DFT results

crystal & space group & case & functional & remark & result & lab value \\
\hline
Si$_{5}$C & #44 & - & SevenNet-l3i5 (machine-learned potential) & doubtful: it relaxed to a cell whose proportions differ from the given one's by over 8% & energy of formation 0.1 eV/atom & - \\
L10 TiAl & - & -3% strain along [001], no Poisson relaxation & LDA & - & lowest optical phonon at the zone centre (negative if imaginary) 294.3 cm⁻¹ & - \\
SrMg$_{2}$H$_{6}$ & #162 & - & LDA+SOC & - & calculated band gap 2.6 eV & - \\
CaAl2Si2-type BaMg$_{2}$As$_{2}$ & - & - & SevenNet-0 (machine-learned potential) & - & volume 28 Å³/atom & - \\
Sr$_{2}$CN$_{2}$Cl$_{2}$ & #12 & - & N12 & - & volume 21 Å³/atom & volume 20.98 Å³/atom (diffraction) \\
BaMg$_{3}$Te$_{4}$ & #123 & - & TASK & - & calculated band gap 1.9 eV & - \\
SnSi$_{3}$Ge$_{4}$ & #156 & P = 1.5 GPa & r2SCAN & - & lattice constant a 3.986 Å; lattice constant c 13.17 Å; density 4.523 g/cm³; mean distance to the nearest neighbour 2.425 Å; shortest distance from Si to its first shell of neighbours 2.396 Å; longest distance from Si to its first shell of neighbours 2.586 Å & - \\
Pt$_{2}$NiZn & #65 & - & r2SCAN & - & lattice constant a 5.550 Å; lattice constant b 6.982 Å; lattice constant c 2.786 Å; density 15.82 g/cm³; mean distance to the nearest neighbour 2.629 Å & - \\
RbLaSnBr6 & P312 & - & r2SCAN & - & lowest optical phonon at the zone centre (negative if imaginary) 11.04 cm⁻¹; mean electronic relative permittivity 3.187; long-wavelength refractive index (mean over directions) 1.785; birefringence (extraordinary less ordinary index) -0.163 & - \\
In$_{3}$AlPAs$_{3}$ & #8 & - & PBEsol & - & volume 26 Å³/atom & - \\
In$_{5}$AlSb$_{6}$ & #156 & - & r2SCAN & - & energy of formation -0.2 eV/atom & - \\
WNbS$_{2}$Se$_{2}$ & #156 & - & r2SCAN+D3(BJ) & - & density 6.932 g/cm³; mean distance to the nearest neighbour 2.479 Å; lattice constant a 3.311 Å; lattice constant c 12.59 Å; mean distance from the Nb site to its 6 nearest neighbours 2.516 Å & - \\